Simulation summary

## orthorhombic BPtRe5 (Cmcm)
r2SCAN meta-GGA results
calculated bandgap energy: 0.0 eV

## orthorhombic Hf5N10Sc2Ti2 (Cmcm)
r2SCAN meta-GGA results
calculated bandgap energy: 0.0 eV

## cubic H3NaO4Si (P213)
HSE06 hybrid DFT results
calculated bandgap energy: 6.6 eV

## trigonal S26V13W (P-3)
r2SCAN meta-GGA results
calculated bandgap energy: 0.0 eV

## monoclinic K3O4Sb (P2/c)
HSE06 hybrid DFT results
calculated bandgap energy: 3.7 eV

## La2Y2O5Se (P-3m1)
r2SCAN meta-GGA results
calculated bandgap energy: 2.7 eV

## orthorhombic In2Ni2O7 (Imma)
HSE06 hybrid DFT results
calculated bandgap energy: 2.2 eV

## monoclinic O8Te2Zr (P2/c)
HSE06 hybrid DFT results
calculated bandgap energy: 4.3 eV

## spinel Al2Se4Zn
r2SCAN meta-GGA results
calculated bandgap energy: 2.1 eV
experimental value: Al2Se4Zn (I-4): band gap 3.52 eV (13 K, optical energy gap)

## Sc2Hf2O7 (C2221)
HSE06 hybrid DFT results
calculated bandgap energy: 5.0 eV

## orthorhombic GdLaO3 (Pnma)
HSE06 hybrid DFT results
calculated bandgap energy: 6.1 eV

## tetragonal AuMg2Pt (P4/mmm)
r2SCAN meta-GGA results
calculated bandgap energy: 0.0 eV

## rutile MgF2 (P42/mnm)
HSE06 hybrid DFT results
calculated bandgap energy: 9.5 eV
experimental value: band gap 12.4 eV (reflectance)

## triclinic Lu3O7Ta (P-1)
r2SCAN meta-GGA results
calculated bandgap energy: 3.7 eV

## cubic O2Sn (Pa-3)
HSE06 hybrid DFT results
calculated bandgap energy: 2.7 eV
experimental value: O2Sn (phase not stated): band gap 3.6 eV (bulk, approximate)

## K2HfTe3 (C2/m)
r2SCAN+rVV10 results
calculated bandgap energy: 1.6 eV